Calculated properties

| compound | symmetry | case | measured | theory | remark | result |
|---|---|---|---|---|---|---|
| Fe₂PtNi | Pmmm | +2% isotropic strain within the (001) plane | - | GGA-PBEsol | - | lattice constant a 2.667 Å; lattice constant b 3.685 Å; lattice constant c 5.092 Å; density 12.13 g/cm³; mean distance to the nearest neighbour 2.477 Å; shortest distance from Pt to its first shell of neighbours 2.546 Å |
| Fe₄Ni | C2/m | - | - | GGA-PBEsol | - | density of states at the Fermi level 0.883 states/eV per atom; spin polarisation near the Fermi level -25.50 %; largest spin moment on one atom 2.474 μB |
| NiS₃ | Pmmm | - | - | r²SCAN | - | density of states within about 0.2 eV of the Fermi level 0.464 states/eV per atom |
| InGaAs₂ | P3m1 | - | Ga0.5In0.5As (alloy, F-43m): band gap 0.81 eV | LAK | - | calculated smallest direct gap 0.463 eV |
| ThCo₃ | R3̄m | - | - | r²SCAN | - | calculated band gap 0.0 eV |
| beta-pyrochlore CsW₂O₆ | - | -1% isotropic strain within the (001) plane | - | SevenNet-0 (machine-learned potential) | - | volume 16 Å³/atom |
| cubic perovskite CaSnO3 | Pm-3m | - | - | GW (G₀W₀@LDA) | - | calculated smallest direct gap 4.603 eV |
| LaAg₂ | P6/mmm | - | - | PET-OMat-S (machine-learned potential) | without LO-TO splitting | top optical phonon 141 cm-1 |
| CdSiNSb | P3m1 | uniaxial [11̄00] strain of +1.5% | - | GGA-PBE | - | energy relative to the unstrained cell 1.410 meV/atom; uniaxial stress, positive in tension 1.463 GPa |
| CrTiN2 | P4/mmm | +3.6% uniaxial strain along [001] | - | PW91 | - | calculated band gap 0.0 eV |
| Mo2S3Se | P3m1 | - | Mo2S3Se (alloy, P63/mmc): optical gap 1.79 eV (1 layer, photoluminescence) | HSE | - | calculated band gap 1.3 eV |
| rhombohedral double perovskite Ba₂LaIrO₆ | - | - | - | HSE | - | largest spin moment on one atom 1.295 μB |